KClO2 (Cmcm): theory against experiment

Volume. Calculations give 17.5 Å³/atom with r²SCAN+D4, 17.85 Å³/atom with DFT (r2SCAN), 18.82 Å³/atom with MS1, 19.46 Å³/atom with SevenNet-l3i5 (machine-learned potential), 17.15 Å³/atom with r²SCAN+rVV10, 15.5 Å³/atom with DFT (LDA), 18.73 Å³/atom with vdW-DF2, 17.85 Å³/atom with DFT (PBEsol), 19.42 Å³/atom with SevenNet-0 (machine-learned potential), 18.67 Å³/atom with hybrid DFT (HSE06), 17.68 Å³/atom with AFQMC on the volume (with the RPA's size correction and r²SCAN's curve), 18.92 Å³/atom with AM05 and 17.73 Å³/atom with PET-MAD-S 1.6 (machine-learned potential). Experiment gives 18.07 Å³/atom (293 K, diffraction).